According to GGA-PBEsol, Lu2NSeF [C2/m] has a transverse speed of sound in a polycrystal of 2.172 km/s and an elastic Debye temperature of 280.1 K.
At the r2SCAN meta-GGA level, Zn2Zr3Hf [P4mm] (constrained to the HfZr3Au2 lattice) shows a resistivity times mean free path, ρλ (along c) of 22.42 10⁻¹⁶ Ω m².
At the r2SCAN meta-GGA level, AlTa2C MAX phase [P63/mmc] ((10-10) biaxial strain, ε = -2.4%) shows a density of states within about 0.2 eV of the Fermi level of 0.292 states/eV per atom, an energy relative to the unstrained cell of 21.15 meV/atom and a mean in-plane stress, positive in tension of -10.24 GPa.
According to SOGGA, BiZr2Ti2Sb [Cmcm] has a density of states within about 0.4 eV of the Fermi level of 0.953 states/eV per atom.
According to DFT-LDA, AlCoO3 [R-3] (remark: doubtful: it includes the strain energy of another functional's geometry) has a formation energy of -2.30 eV/atom.
At the HSE06 hybrid DFT level, ZrAg3KSe4 [P-43m] shows a computed band gap of 2.10 eV.
At the evGW@r²SCAN level, ZrMg6S8 [Fm-3m] shows a computed band gap of 4.06 eV.
According to r2SCAN meta-GGA, SnGe4 [R3m] (uniaxial ε_[0001] = +1.6%, ε⊥ = 0) has a lowest optical phonon at the zone centre (negative if imaginary) of 40.23 cm⁻¹.
According to PET-OMAD-S (machine-learned potential), Ga2NbTa2 [P4/mbm] (remark: without LO-TO splitting) has a highest zone-center phonon frequency of 303 cm-1.
According to SevenNet-l3i5+D3(BJ) (machine-learned potential), Al2Cd2Se5 [P-3m1] has a bulk modulus of 40 GPa.
At the r2SCAN meta-GGA level, GaAlMg3S6 [R3m] shows a computed smallest direct gap of 0.765 eV.
At the HSE06 hybrid DFT level, C15 Co2Nb (+2% [111] uniaxial strain) shows a volume of 12.4 Å³/atom. Experimentally, unstrained Co2Nb (Fd-3m) has a volume of 12.95 Å³/atom (diffraction).
At the GGA-PBEsol level, AgAlSnTe4 [I-4] (remark: without LO-TO splitting) shows a highest zone-center phonon frequency of 308 cm-1.
According to HSE06 hybrid DFT, PbZnTi2 [P4/mmm] (constrained to the Ti2ZnGa lattice) (remark: without LO-TO splitting) has a highest zone-center phonon frequency of 345 cm-1.
At the GGA-PBEsol level, NiMoTi [Fmmm] shows a volume of 13.9 Å³/atom.
According to GGA-PBEsol, Cu2Pt3 [P-3m1] has a volume of 13.8 Å³/atom.